Computed values

* fcc Ir (space group Fm-3m), +3% biaxial strain in the (001) plane: PBE volume 14.9 Å³/atom; vs experiment: unstrained Ir (Fm-3m): volume 14.15 Å³/atom (diffraction)
* AlCu (space group #166): PBEsol volume 13.3 Å³/atom; vs experiment: AlCu (C2/m): volume 14.03 Å³/atom (diffraction)
* Os (space group P63/mmc), at 4.5 GPa: PET-OMAD-S (machine-learned potential) volume 13.7 Å³/atom; vs experiment: Os (P63/mmc) at ambient pressure: volume 13.98 Å³/atom (diffraction)
* hcp Mg (space group P63/mmc): LDA volume 21.5 Å³/atom; vs experiment: volume 23.79 Å³/atom (diffraction)
* LiCu2Al (space group Fm-3m): PET-OMAD-S (machine-learned potential) volume 12.3 Å³/atom
* rocksalt CsI: PBE volume 60.7 Å³/atom; vs experiment: CsI (Pm-3m): volume 47.62 Å³/atom (diffraction)
* Heusler MgNi₂In: PBEsol volume 14.2 Å³/atom
* TiTaW₂ (space group #123): PBE+rVV10L volume 16.5 Å³/atom
* 3C-SiC (space group #216): r2SCAN volume 10.3 Å³/atom; vs experiment: volume 10.35 Å³/atom (diffraction)
* rock-salt BaO (space group Fm-3m): PET-OMAD-S (machine-learned potential) volume 20.9 Å³/atom
* ordered Zr₀.₇₅Ti₀.₂₅N (space group #221): vdW-DF-cx volume 11.4 Å³/atom
* β-W-type Nb₃In: MS2 volume 18.4 Å³/atom; vs experiment: volume 18.64 Å³/atom (diffraction)
* Nb₂InC MAX phase: r2SCAN volume 15.8 Å³/atom
* rocksalt CaO (space group #225): PBE volume 14.3 Å³/atom; vs experiment: volume 13.92 Å³/atom (298 K, diffraction)
* ordered Ge₀.₇₅Si₀.₂₅ (space group #115): Tersoff (force field) volume 21.9 Å³/atom
* tetragonal GeO₂, under 8 GPa: PBE volume 9.4 Å³/atom; vs experiment: GeO2 (P42/mnm) at ambient pressure: volume 9.26 Å³/atom (diffraction)
* ordered K₀.₅Li₀.₅I (space group #123): PET-OMAD-S (machine-learned potential) volume 35.8 Å³/atom
* hexagonal close-packed Y: r2SCAN volume 33.4 Å³/atom; vs experiment: volume 33.01 Å³/atom (diffraction)
* Pt₂Ge₃ (space group #164): PBEsol volume 17.6 Å³/atom
* KH (space group Fm-3m): PBE+D3(BJ) volume 21.9 Å³/atom; vs experiment: volume 23.15 Å³/atom (diffraction)
* ordered Si₀.₅Ge₀.₂₅Sn₀.₂₅ (space group #42), uniaxial [010] strain of -1.5%: GFN1-xTB (tight binding) volume 25.8 Å³/atom
* ZB GaAs, (111) in-plane biaxial strain of -1.5%: PBEsol volume 22.2 Å³/atom; vs experiment: unstrained GaAs (F-43m): volume 22.59 Å³/atom (diffraction)
* HfCd₃ (space group #139): PBEsol volume 20.4 Å³/atom
* rocksalt ScS, uniaxial [110] strain of +0.75%: r2SCAN volume 17.7 Å³/atom; vs experiment: unstrained ScS (Fm-3m): volume 17.23 Å³/atom (diffraction)
* Ag₂InGe (space group #123): LDA volume 18.0 Å³/atom
* InB3N4 (space group P-43m): PBEsol volume 8.0 Å³/atom
* B1 MgO, under 4.5 GPa: PBE+D2 volume 9.0 Å³/atom; vs experiment: MgO (Fm-3m) at ambient pressure: volume 9.33 Å³/atom (298 K, diffraction)
* hexagonal close-packed Sn: r2SCAN volume 27.0 Å³/atom; vs experiment: Sn (I41/amd): volume 27.06 Å³/atom (298 K, diffraction)
* NaPb3 (space group Pm-3m): PBE volume 30.2 Å³/atom; vs experiment: volume 29.13 Å³/atom (diffraction)
* InAl₂As₃ (space group #119): PET-OMat-S+D3(BJ) (machine-learned potential) volume 24.5 Å³/atom
* hexagonal close-packed Zn, (0001) in-plane biaxial strain of -1.2%: PBEsol volume 13.8 Å³/atom; vs experiment: unstrained Zn (P63/mmc): volume 15.21 Å³/atom (diffraction)
* TaRuRhCu (space group P4mm): WC volume 14.1 Å³/atom